TiMnAs (P-62m) (spins parallel) was studied in DFT-PBEsol, where its cell parameter a equals 6.292 Å, its c equals 3.505 Å, its density equals 7.368 g cm⁻³ and its nearest-neighbor distance averaged over all atoms equals 2.437 Å.

Within rSCAN, RbCuC2 (P42/mmc) is found to have an E_form of 0.2 eV/atom.

TiSn3S8 (P3m1) was studied in SevenNet-l3i5+D3(BJ) (machine-learned potential) (remark: without LO-TO splitting), where its ω_max(Γ) equals 352 cm⁻¹.

Ti3Cu4 (I4/mmm) was studied in DFT (LDA) (remark: doubtful: it includes the strain energy of another functional's geometry), where its E_form equals -0.1 eV/atom. Measurements on Ti3Cu4 (I4/mmm) find a formation enthalpy of -68 kJ/mol (calorimetry).

TiPtGe2 (Pmc21) (+3% uniaxial strain along [010], other dimensions held) was studied in PET-OMat-S (machine-learned potential) (remark: doubtful: it relaxed to a cell whose proportions differ from the given one's by over 8%), where its strain energy Es equals 7.763 meV/atom and its axial stress under uniaxial loading (tensile positive) equals 4.696 GPa.

Within DFT-r2SCAN, HfNbCoGe2 (C2/m) is found to have a volume of 16 Å3/atom.

Within DFT-HSE06, Sc5GeSeS4 (C2/m) (ε_biax = +2.4% in the (010) plane) is found to have a volume of 21 Å3/atom.

Within DFT-HSE06, Ta2Co2AlAs (Fdd2) is found to have a volume of 15 Å3/atom.

C7H3ClN2O2 (P-1) (pressure: 4.5 GPa) was studied in G0W0+BSE, where its electron–hole binding energy of the lowest direct excitonic state equals 2.372 eV, its photon energy of the first optically allowed exciton resonance equals 4.154 eV and its index of refraction at 589 nm (excitons included) equals 1.897.

bcc Ar (Im-3m) was studied in HSE06+D3 (remark: doubtful: two programs disagree under rVV10), where its volume equals 43 Å3/atom.

Within rVV10, C8H9FN2O3 (P-1) is found to have a calculated band gap of 3.0 eV.

Within AM05, Ca2HgSn (Fm-3m) is found to have a volume of 27 Å3/atom.

AuCl3 (P21/c) was studied in rev-vdW-DF2, where its calculated band gap equals 1.0 eV.

Within DFT-r2SCAN, Pd2CuSb (Immm) is found to have a calculated band gap of 0.0 eV.

Within EAM (force field), Ti4CoCu (P4/mmm) (+1% biaxial (110) strain at constant perpendicular cell length) (remark: doubtful: it relaxed to a cell whose proportions differ from the given one's by over 8%) is found to have a strain energy Es of 2.603 meV/atom and an average in-plane stress (tensile positive) of 2.611 GPa.

Within PBEsol+DMFT, Ni3Se (Cmcm) is found to have a maximum dynamically screened moment of a d shell in the paramagnetic state of 0.203 μB, a largest instantaneous d-electron local moment of 0.997 μB and a quasiparticle mass renormalization of 1.841.

Na2YAsO4 (P2/m) was studied in DFT-PBEsol, where its median optical transition energy E_med equals 6.061 eV.

Cu2SnTe3 (Cmc21) was studied in DFT-HSE06 (remark: doubtful), where its calculated minimum direct energy gap equals 0.481 eV.

Within DFT (LDA), CaCd2O3 (Cmmm) (remark: doubtful: it includes the strain energy of another functional's geometry) is found to have an E_form of -1.5 eV/atom.

C2H6IBi (Pbca) was studied in DD-PBE0+SOC, where its calculated band gap equals 4.0 eV.

Within DFT-PBEsol, YAu4Ag2 (I4/mmm) (ε_biax = -2% in the (001) plane) is found to have a N(E) within ~0.2 eV of EF of 0.516 states/eV per atom, a strain energy Es of 9.242 meV/atom and an average in-plane stress (tensile positive) of -4.188 GPa.

Within PET-OMat-S (machine-learned potential), CoPt3 (Pm-3m) is found to have a longitudinal acoustic velocity (polycrystalline average) of 4.200 km s⁻¹, an aggregate shear-wave velocity VS of 2.099 km s⁻¹ and a θD from elastic constants of 286.6 K.

Within DFT-PBEsol, Hg2GeSiAs4 (Fmm2) is found to have a N(E) within ~0.4 eV of EF of 0.263 states/eV per atom and an energy relative to the I-4 ordering of 66.79 meV/atom.

Hf4Mo (C2/m) was studied in r2SCAN+SOC, where its N(E) within ~0.2 eV of EF equals 0.984 states/eV per atom.

Within PET-OMAD-S+D3(BJ) (machine-learned potential), C10H6N2O2 (P-1) is found to have a G_VRH of 5.46 GPa, a Young's modulus (Voigt–Reuss–Hill average) of 14.03 GPa and a νH of 0.284.

Within DFT-r2SCAN, Nb7Co (Pm-3) is found to have a density of 8.522 g cm⁻³, a nearest-neighbor distance averaged over all atoms of 2.624 Å, a cell parameter a of 5.170 Å and an average distance from the Nb site to its first coordination shell of 2.992 Å.

SrCuSe2 (Cmcm) (using the SrCuS2 cell parameters) was studied in N12, where its N(E) within ~0.2 eV of EF equals 0.137 states/eV per atom.

Ir2VAl (Fm-3m) was studied in DFT-r2SCAN, where its magnetization M equals 0.5 μB per atom.

Y2TiMoCSi2 (P1) was studied in DFT-HSE06, where its N(E) within ~0.4 eV of EF equals 0.343 states/eV per atom, its near-EF spin polarization equals 3.10 % and its highest spin moment of any atom equals 0.393 μB.

Within HSE06+BSE, SrCaS2O8 (R-3) (-0.8% uniaxial strain along [0001]) is found to have an electron–hole binding energy of the lowest direct excitonic state of 1.144 eV and an index of refraction at 589 nm (excitons included) of 1.710.

LuScTe2 (P-3m1) was studied in DFT-PBEsol, where its density equals 7.806 g cm⁻³, its nearest-neighbor distance averaged over all atoms equals 2.910 Å, its cell parameter a equals 4.071 Å, its c equals 28.16 Å and its Te-site bond length averaged over the 6 nearest neighbours equals 2.938 Å.

Within SevenNet-0 (machine-learned potential), Nb2V3Fe (R-3m) (ε_biax = +0.8% in the (0001) plane) is found to have a strain energy Es of 1.191 meV/atom and an average in-plane stress (tensile positive) of 1.629 GPa.